1. AgF6Ta (space group R-3m): DFT-r2SCAN (remark: without LO-TO splitting) highest Γ-point phonon frequency 697 cm⁻¹
2. GaInPSb (space group Pmm2), +3% strain along [100], no Poisson relaxation: DFT-r2SCAN (remark: without LO-TO splitting) highest Γ-point phonon frequency 307 cm⁻¹
3. SiC (space group P-6m2): rev-vdW-DF2 (remark: without LO-TO splitting) highest Γ-point phonon frequency 999 cm⁻¹ [observed: SiC (3-layer polytype, F-43m): highest zone-centre phonon = 795 cm⁻¹ (Raman)]
4. Hg2Mg2SeTe3 (space group P-4m2): DFT-PBEsol (remark: without LO-TO splitting) highest Γ-point phonon frequency 280 cm⁻¹
5. F6NO2V (space group Cmmm): PET-OMat-S+D3(BJ) (machine-learned potential) (remark: without LO-TO splitting) highest Γ-point phonon frequency 2454 cm⁻¹
6. Hf3Se2 (space group I4/mmm), on the lattice of Hf3Te2: r2SCAN+D3(BJ) (remark: without LO-TO splitting) highest Γ-point phonon frequency 205 cm⁻¹
7. Sr3Zn3BiAs2H3 (space group R3), at 2.5 GPa: DFT-HSE06 (remark: without LO-TO splitting) highest Γ-point phonon frequency 1257 cm⁻¹
8. Cd2Se3Te2Zn3 (space group R3m), -1% biaxial strain parallel to (11-20): DFT-r2SCAN (remark: without LO-TO splitting) highest Γ-point phonon frequency 234 cm⁻¹
9. Sn2Ge3C (space group P3m1), +2.4% biaxial strain in the (10-10) plane, other dimensions held: DFT-r2SCAN (remark: without LO-TO splitting) highest Γ-point phonon frequency 565 cm⁻¹
10. BiInO4 (space group Cmmm), -0.75% biaxial strain parallel to (001): SevenNet-l3i5 (machine-learned potential) (remark: without LO-TO splitting) highest Γ-point phonon frequency 610 cm⁻¹
11. AuCaInLa (space group F-43m): SOGGA (remark: without LO-TO splitting) highest Γ-point phonon frequency 172 cm⁻¹
12. CoIr2Ni (space group C2/m), [100] axis strained uniaxially by +0.75%: MACE-MPA-0 (machine-learned potential) (remark: without LO-TO splitting) highest Γ-point phonon frequency 221 cm⁻¹
13. Al3Ga2In2Sb7 (space group R3m): DFT-PBEsol (remark: without LO-TO splitting) highest Γ-point phonon frequency 320 cm⁻¹
14. 3R-CuO2Sc, [1-100] axis strained uniaxially by -2.4%: r2SCAN+D3(BJ)-ATM (remark: without LO-TO splitting) highest Γ-point phonon frequency 710 cm⁻¹
15. Nb3V4 (space group I4/mmm): PET-OMat-S (machine-learned potential) (remark: without LO-TO splitting) highest Γ-point phonon frequency 227 cm⁻¹
16. Au2Ga2Te3Se (space group C2): DFT-r2SCAN (remark: without LO-TO splitting) highest Γ-point phonon frequency 215 cm⁻¹